Computed values

CGeV2 MAX phase, +1.12% shear deformation between [1-100] and [11-20] by r2SCAN+SOC => average DOS within approximately ±0.2 eV of the Fermi level 0.604 states/eV per atom, strain-induced change in total energy 0.418 meV per atom, shear component of the stress tensor 1.019 GPa
In3Al2As3Bi2 (R3m) by DFT (PBEsol) => bulk elastic modulus 49 GPa
β-As2Co2O7 (C2/m) by optB88-vdW+U => theoretical band gap E_g 2.37 eV
TaGe2 (P6222) by DFT-LDA => mean atomic volume 15.5 Å^3/atom [expt.: volume = 15.79 Å³/atom (diffraction)]
BiLi2Mg2Sb (P4mm) by PBEsol+D3 => lowest ω_opt(Γ) (< 0 if imaginary) 64.38 cm^-1
ordered Ba0.5Ca0.5Te (P4/mmm) by DFT (PBEsol) => mean atomic volume 37.2 Å^3/atom
N4Sc5 (R-3m) by rVV10 => average DOS within approximately ±0.2 eV of the Fermi level 0.324 states/eV per atom
AsLaScTe (R3m) by DFT (PBEsol) => elastic-constant Debye temperature T_D 288.9 K
AsAu2PSe8 (C2) by r2SCAN meta-GGA => lowest ω_opt(Γ) (< 0 if imaginary) -32.98 cm^-1
Bi3Br2Ca6I (C2/m) by r2SCAN meta-GGA => formation enthalpy -1.49 eV per atom
AgInSn (P4_2/mmc) by HSE06 hybrid DFT => mean atomic volume 24.9 Å^3/atom
ordered KLiSe0.5Te0.5 (P4mm), -2.4% [110] uniaxial strain by DFT (PBEsol) => mean atomic volume 26.1 Å^3/atom